Within DFT (PBE), Ni4Ag3In3 [No. 10] is found to have a lattice constant a of 5.304 angstrom, a b-axis lattice constant of 4.397 angstrom, a c-axis lattice parameter of 7.440 angstrom, a density of 8.640 g/cm3, a ⟨dNN⟩ of 2.608 angstrom and a conventional unit cell angle β of 90.22 deg.

Within DFT-LDA, CoNiGe2 [No. 26] (uniaxial [010] strain of -0.5%) is found to have a lattice constant a of 3.348 angstrom, a b-axis lattice constant of 5.765 angstrom, a c-axis lattice parameter of 5.192 angstrom, a density of 8.711 g/cm3, a ⟨dNN⟩ of 2.289 angstrom and a shortest bond length from Co to its first coordination sphere of 2.284 angstrom.

Within DFT (PBE), ScNbVMo [No. 6] is found to have a lattice constant a of 2.828 angstrom, a b-axis lattice constant of 4.463 angstrom, a c-axis lattice parameter of 5.503 angstrom, a density of 6.926 g/cm3, a ⟨dNN⟩ of 2.713 angstrom and a conventional unit cell angle β of 100.6 deg.

Fe2TeSe [P-6m2] (at 3 GPa) was studied in DFT (PBEsol), where its lattice constant a equals 3.962 angstrom, its c-axis lattice parameter equals 17.70 angstrom, its density equals 6.587 g/cm3, its ⟨dNN⟩ equals 2.337 angstrom and its mean first-shell distance ⟨R⟩ for the Fe site equals 2.350 angstrom.

Within DFT (PBEsol), D022 TaAl3 [No. 139] (P = 8 GPa) is found to have a lattice constant a of 3.762 angstrom, a c-axis lattice parameter of 8.346 angstrom, a density of 7.362 g/cm3, a ⟨dNN⟩ of 2.660 angstrom, a shortest bond length from Ta to its first coordination sphere of 2.660 angstrom and a maximum distance from Ta to its first-shell neighbors of 2.809 angstrom. Experimentally, TaAl3 (I4/mmm) at ambient pressure has a = 3.842, c = 8.553 Å (diffraction) and a density of 7.02 g/cm³ (given as specific gravity).

K2CrMnF8 [No. 14] was studied in PBE+U, where its lattice constant a equals 6.036 angstrom, its b-axis lattice constant equals 7.709 angstrom, its c-axis lattice parameter equals 7.715 angstrom and its conventional unit cell angle β equals 91.00 deg.

Sc2In3AlN6 [No. 25] (P = 4 GPa) was studied in DFT (PBEsol), where its lattice constant a equals 3.153 angstrom, its b-axis lattice constant equals 4.512 angstrom, its c-axis lattice parameter equals 9.493 angstrom, its density equals 6.706 g/cm3, its ⟨dNN⟩ equals 2.186 angstrom and its shortest bond length from Sc to its first coordination sphere equals 2.142 angstrom.

Co3Cr4O6F6 [I-43m] was studied in PBE+U, where its lattice constant a equals 8.175 angstrom.